Computed values

PBE run on Sc₈AlInN₁₀ in P2/m, +4.5% equibiaxial strain in (001), other strain components zero finished: computed minimum direct band gap = 0.386 eV
AM05 run on matlockite (PbFCl), under 2 GPa pressure finished: computed minimum direct band gap = 3.472 eV; vs experiment: PbFCl (P4/nmm) at ambient pressure: optical gap = 4.59 eV (single crystal, transmission edge)